Computed values

[DFT-PBE] Fe2Sr2OS2F2 (I4/mmm), -1% [100] uniaxial strain: V/N = 16.4 A^3/atom; vs expt.: unstrained Fe2Sr2OS2F2 (I4/mmm): volume 16.32 Å³/atom (293 K, diffraction)
[PET-OMAD-S (machine-learned potential)] Pb2SSe (R-3m), +1% equibiaxial strain in (11-20): V/N = 27.4 A^3/atom
[DFT-PBEsol] Ti2TaMo3 (Cmmm), -2% biaxial strain in the (001) plane: V/N = 15.5 A^3/atom
[PET-OMat-S (machine-learned potential)] TiHfSr2O6 (Pmm2), +1.5% equibiaxial strain in (100): V/N = 13.7 A^3/atom
[DFT-PBE] SnSi2 (P3m1): V/N = 25.2 A^3/atom
[DFT-r2SCAN] GeTiO4 (Cmmm): V/N = 9.9 A^3/atom
[DFT-r2SCAN] AlInPt (F-43m), +3.6% equibiaxial strain in (001): V/N = 20.3 A^3/atom
[DFT-PBE] PdFeTiSi2 (I-4m2): V/N = 14.3 A^3/atom
[DFT (LDA)] AgCuAuSn (F-43m): V/N = 16.6 A^3/atom
[DFT (LDA)] PtTaSe4 (C2/m), P = 2 GPa: V/N = 20.6 A^3/atom
[DFT (LDA)] CdO (F-43m): V/N = 15.8 A^3/atom; vs expt.: CdO (Fm-3m): volume 12.94 Å³/atom (diffraction)
[DFT-PBEsol] Sn2Zn3Ag3 (Pm), +0.5% equibiaxial strain in (010): V/N = 18.4 A^3/atom
[DFT-PBEsol] Hf3SiO8 (Cmmm), Pmmm order: V/N = 11.1 A^3/atom
[SevenNet-l3i5 (machine-learned potential)] Y4HfZrSi2O14 (Cm): V/N = 15.0 A^3/atom
[PET-MAD-S 1.6 (machine-learned potential)] YSc4N5 (C2/m): V/N = 12.0 A^3/atom
[GFN1-xTB (tight binding)] Ni2Co3Si10 (C2/m), -2% [100] uniaxial strain: V/N = 14.0 A^3/atom
[DFT-PBE] GaTi2 (P6_3/mmc): V/N = 16.2 A^3/atom; vs expt.: volume 16.15 Å³/atom (diffraction)
[SevenNet-0 (machine-learned potential)] SnTiSr2O6 (I4/m), +2% [110] uniaxial strain: V/N = 13.1 A^3/atom
[PET-OMat-S (machine-learned potential)] WSi2 (P4/mmm): V/N = 16.1 A^3/atom; vs expt.: WSi2 (I4/mmm): volume 13.48 Å³/atom (diffraction)
[PET-OMat-S (machine-learned potential)] Zn3In3LuMg (P-4m2): V/N = 20.8 A^3/atom
[DFT-PBEsol] GaInNAs (P3m1): V/N = 19.3 A^3/atom
[SevenNet-l3i5 (machine-learned potential)] NiPt2Co2Fe5 (P4/mmm), +1% [110] uniaxial strain (remark: doubtful: it relaxed to a cell whose proportions differ from the given one's by over 8%): V/N = 12.4 A^3/atom
[DFT-PBE] SnHfO4 (I4_1md), P = 15 GPa: V/N = 12.1 A^3/atom
[PET-MAD-S 1.6 (machine-learned potential)] Ag (R-3m): V/N = 17.5 A^3/atom; vs expt.: Ag (Fm-3m): volume 17.05 Å³/atom (293 K, diffraction)